DFT results

orthorhombic NaBiTi2O6 (Imm2, #44); DFT-r2SCAN; V/N: 11.5 A^3/atom
trigonal Be2CdZn3Te6 (P3m1, #156); PET-OMat-S (machine-learned potential); V/N: 28.3 A^3/atom
orthorhombic ordered Zr0.5Ti1.5N (Amm2, #38); DFT-r2SCAN; V/N: 13.2 A^3/atom
monoclinic Au4H4SeS3 (Cm, #8), (100) biaxial strain, ε = -2.4%; rVV10; strain energy Es: 1.309 meV/atom; half-trace of the in-plane stress tensor (compression negative): -0.448 GPa
monoclinic HfTaVSi6 (P2, #3); PET-OMAD-S (machine-learned potential) (remark: without LO-TO splitting); highest-frequency Γ mode without LO–TO splitting: 408 cm^-1
MgGeN2 (I-42d), -3.6% biaxial strain in the (110) plane; DFT (LDA); strain energy Es: 27.38 meV/atom; half-trace of the in-plane stress tensor (compression negative): -10.27 GPa
orthorhombic YMn2Si2 (Fmmm, #69); r2SCAN+rVV10; density of states within about 0.4 eV of the Fermi energy: 0.526 states/eV per atom; spin polarization near EF: -25.88 %; highest spin moment of any atom: 2.424 μ_B; vs expt.: YMn2Si2 (I4/mmm): ordered moment = 2.4 μB (for Mn, 80 K, neutron powder diffraction)
hexagonal CaPtSi2 (P6_3/mmc, #194), constrained to the CaNiSi2 lattice; r2SCAN+rVV10; density of states within about 0.2 eV of the Fermi energy: 0.355 states/eV per atom
cubic NbCo3S4 (P-43m, #215); DFT (LDA) (remark: not the ground state); density of states within about 0.2 eV of the Fermi energy: 1.143 states/eV per atom; spin polarization near EF: -45.14 %; highest spin moment of any atom: 1.621 μ_B
MnCoPtNi (Pmmm), +0.75% biaxial strain in the (001) plane; DFT-r2SCAN; lattice constant a: 3.626 Å; unit-cell parameter b: 3.770 Å; c-axis lattice parameter: 3.794 Å; crystal density: 11.77 g/cm^3; nearest-neighbor distance averaged over all atoms: 2.615 Å; minimum first-shell distance around Co: 2.615 Å
tetragonal Au4SbPBi2 (I-4, #82); DFT-r2SCAN; V/N: 25.5 A^3/atom
Ag2HgSiS4 (Pmn21); LC-ωPBE; theoretical VBM–CBM gap: 6.76 eV